Task: estimate the PBEsol result for rhombohedral NaBiHf2O6 (space group R3).
Answer: ΔHf -2.69 eV/atom

Q: What does MS2 give for monoclinic Mg2Ge2PBi2As (space group C2) (remark: doubtful: it includes the strain energy of another functional's geometry)?
A: The ΔHf is -0.07 eV/atom.

Q: What does r2SCAN give for cubic HfScZnGa (space group F-43m)?
A: The ΔHf is -0.42 eV/atom.

Task: estimate the r2SCAN result for orthorhombic LiInF4 (space group Cmmm).
Answer: ΔHf -2.93 eV/atom

Q: What does rev-vdW-DF2 give for rhombohedral KLaTe2 (space group R-3m)?
A: The ΔHf is -1.50 eV/atom.

Task: estimate the LDA result for tetragonal LiCuSc2Te4 (space group I-42m).
Answer: ΔHf -0.75 eV/atom

Task: estimate the PET-OMAD-S (machine-learned potential) result for orthorhombic Y2InAl (space group Amm2).
Answer: ΔHf -0.46 eV/atom

Task: estimate the r2SCAN result for Ba2HgO2Cl2 (space group C2/m).
Answer: ΔHf -2.33 eV/atom

Task: estimate the MACE-MPA-0 (machine-learned potential) result for WInAl2 (space group I4/mmm).
Answer: ΔHf 0.18 eV/atom

Task: estimate the LAK result for tetragonal YNbGe (space group P4/nmm) (remark: doubtful: it includes the strain energy of another functional's geometry).
Answer: ΔHf -0.67 eV/atom

Q: What does HSE06 give for hexagonal FeNiAs (space group P-62m) (remark: not the ground state)?
A: The ΔHf is -0.28 eV/atom.

Q: What does PBEsol give for trigonal LaInGe (space group P3m1)?
A: The ΔHf is -0.64 eV/atom.

Task: estimate the r2SCAN result for monoclinic Cd3PCl3 (space group Pm).
Answer: ΔHf -0.91 eV/atom

Q: What does PET-MAD-S 1.6 (machine-learned potential) give for monoclinic CaCu2Sn2 (space group C2/m)?
A: The ΔHf is -0.34 eV/atom.

Task: estimate the r2SCAN result for tetragonal BaCu2O4 (space group I41/a).
Answer: ΔHf -1.40 eV/atom

Q: What does r2SCAN+rVV10 give for hexagonal Sc3In (space group P63/mmc)?
A: The ΔHf is -0.37 eV/atom.

Task: estimate the BLYP result for MgVN2 (space group R-3m).
Answer: ΔHf -1.21 eV/atom

Task: estimate the AM05 result for orthorhombic Ag2SnSSe2 (space group Cmc21).
Answer: ΔHf -0.16 eV/atom

Q: What does WC give for orthorhombic YCo2B2 (space group Fddd) (remark: doubtful: it includes the strain energy of another functional's geometry)?
A: The ΔHf is -0.57 eV/atom.

Q: What does HSE06 give for orthorhombic SrTa2O6 (space group Pbam)?
A: The ΔHf is -3.10 eV/atom.

Q: What does SevenNet-0+D3(BJ) (machine-learned potential) give for trigonal LiInRuH6 (space group P312)?
A: The ΔHf is -0.18 eV/atom.

Task: estimate the PBEsol result for orthorhombic ZrW2Si6 (space group C222).
Answer: ΔHf -0.46 eV/atom

Q: What does rev-vdW-DF2 give for RbAsS2 (space group Cc) (remark: doubtful: it includes the strain energy of another functional's geometry)?
A: The ΔHf is -0.71 eV/atom.

Q: What does rev-vdW-DF2 give for monoclinic Bi2Te2Se (space group P21/m) (remark: doubtful: it includes the strain energy of another functional's geometry)?
A: The ΔHf is -0.20 eV/atom.
As measured, Bi2Te2Se (R-3m) has a formation enthalpy of -102 kJ/mol (at 298 K, by electromotive force measurements).